First-principles data

According to HSE06+D3, CClN [No. 59] (at 3 GPa) has a calculated E<sub>gap</sub> of 6.7 eV.
According to HISS, BiO<sub>2</sub> [No. 15] (+1% uniaxial strain along [001]) has a calculated E<sub>gap</sub> of 3.2 eV. In experiments on unstrained BiO2 (C2/c), the optical gap is 2.0 eV (at an unstated temperature).
At the DFT-PBEsol level, NiBi<sub>2</sub> [No. 12] (at 1 GPa) shows a calculated E<sub>gap</sub> of 0.0 eV.
According to DFT-HSE06, CsYS<sub>2</sub> [No. 166] (on the lattice of CsLaS2) has a calculated E<sub>gap</sub> of 3.3 eV.
According to DFT-PBEsol, K<sub>2</sub>AlInO<sub>4</sub> [No. 10] (on the lattice of K2ScInO4) has a calculated E<sub>gap</sub> of 2.3 eV.
At the r²SCAN+D3(BJ) level, SbAs<sub>5</sub>P<sub>6</sub> [No. 157] shows a calculated E<sub>gap</sub> of 0.0 eV.
At the DFT-HSE06 level, Pb<sub>2</sub>Sn<sub>2</sub>HgS<sub>5</sub> [No. 8] shows a calculated E<sub>gap</sub> of 1.0 eV.
According to DD-RSH-CAM, wurtzite ZnS (+2% biaxial strain in the (10-10) plane, other dimensions held) has a calculated E<sub>gap</sub> of 3.7 eV. Experiment gives unstrained ZnS (2H, P63mc) a band gap of 3.91 eV (2 K, gap at Gamma).
According to DFT-r2SCAN, AgSeO3 [P21/m] (ε_biax = +4.5% in the (001) plane) (remark: doubtful: two programs disagree under PBEsol) has a calculated E<sub>gap</sub> of 0.9 eV.
At the DFT-PBEsol level, MnNi5 [P4/mmm] (remark: not the ground state) shows a calculated E<sub>gap</sub> of 0.0 eV.
At the DFT-HSE06 level, WPtAg [No. 129] (+1.2% biaxial strain in the (001) plane) shows a calculated E<sub>gap</sub> of 0.0 eV.
At the optPBE-vdW level, Ti3Zn2Cd [Cmmm] shows a calculated E<sub>gap</sub> of 0.0 eV.
At the DFT-r2SCAN level, ZrTiMo<sub>2</sub>N<sub>4</sub> [No. 47] shows a calculated E<sub>gap</sub> of 0.0 eV.
At the DD-r²SCANH level, GeBiTe<sub>2</sub>Se [No. 5] (-1% biaxial strain in the (001) plane) shows a calculated E<sub>gap</sub> of 0.8 eV.
At the mBJ level, wurtzite BAs [P63mc] shows a calculated E<sub>gap</sub> of 1.7 eV. When BAs (cubic (zinc blende), F-43m) is measured, the band gap is 1.82 eV (single crystal, 300 K, UV-visible absorption).
At the non-SCC DFTB (tight binding) level, c-BN (+1% uniaxial strain along [001]) shows a calculated E<sub>gap</sub> of 8.8 eV. When unstrained BN (cubic (zincblende), F-43m) is measured, the band gap is 6.0 eV (indirect).
At the r²SCAN+rVV10 level, In<sub>3</sub>GaNSb<sub>3</sub> [No. 6] shows a calculated E<sub>gap</sub> of 0.0 eV.
At the DD-r²SCANH level, skippenite (Bi<sub>2</sub>Se<sub>2</sub>Te) [No. 166] (+0.75% biaxial strain in the (0001) plane) shows a calculated E<sub>gap</sub> of 1.2 eV. Experiment gives unstrained Bi2Se2Te (alloy, R-3m) a band gap of 0.25 eV (ARPES at 10-80 K).
At the r²SCAN+rVV10 level, Ga3Ge [Fm-3m] shows a calculated E<sub>gap</sub> of 0.0 eV.
At the DFT-r2SCAN level, CaHSCl [No. 186] shows a calculated E<sub>gap</sub> of 4.6 eV.
At the HSE12s level, Ca<sub>2</sub>Rh<sub>3</sub>As [No. 166] (+1% biaxial strain in the (0001) plane, other dimensions held) shows a calculated E<sub>gap</sub> of 0.0 eV.
At the DFT-HSE06 level, SrAu<sub>2</sub>GaSn [No. 44] shows a calculated E<sub>gap</sub> of 0.0 eV.
According to vdW-DF-cx, KRbNa<sub>2</sub>Cd<sub>2</sub>Te<sub>4</sub> [No. 21] has a calculated E<sub>gap</sub> of 1.0 eV.
At the DFT-r2SCAN level, YAuOS [No. 166] shows a calculated E<sub>gap</sub> of 0.0 eV.
According to DFT-r2SCAN, GaAlBi<sub>2</sub> [No. 122] has a calculated E<sub>gap</sub> of 0.0 eV.
According to DFT-r2SCAN, AlBNP [P3m1] has a calculated E<sub>gap</sub> of 1.6 eV.
According to r²SCAN+rVV10+SOC, MgSbO<sub>2</sub>F [No. 11] (+2% uniaxial strain along [001]) has a calculated E<sub>gap</sub> of 3.7 eV.
According to r²SCAN+SOC, Ga<sub>4</sub>SeTe<sub>5</sub> [No. 166] (on the lattice of Sb4SeTe5) has a calculated E<sub>gap</sub> of 0.0 eV.
At the DFT (LDA) level, ScGa<sub>4</sub>N<sub>5</sub> [No. 87] shows a calculated E<sub>gap</sub> of 1.3 eV.
According to DFT-PBEsol, CV<sub>2</sub> [No. 164] (+5.4% shear strain between [0001] and [1-100]) has a calculated E<sub>gap</sub> of 0.0 eV. Measurements on unstrained VC0.5 (alloy, orthorhombic, Pbcn) find a band gap of 0 eV (a metal, no gap).
At the rVV10 level, H<sub>2</sub>HgF<sub>4</sub> [No. 12] (at 6 GPa) (remark: doubtful: two programs disagree under rVV10) shows a calculated E<sub>gap</sub> of 2.2 eV.
At the rev-vdW-DF2 level, TiTaNb<sub>2</sub>W<sub>4</sub> [No. 12] shows a calculated E<sub>gap</sub> of 0.0 eV.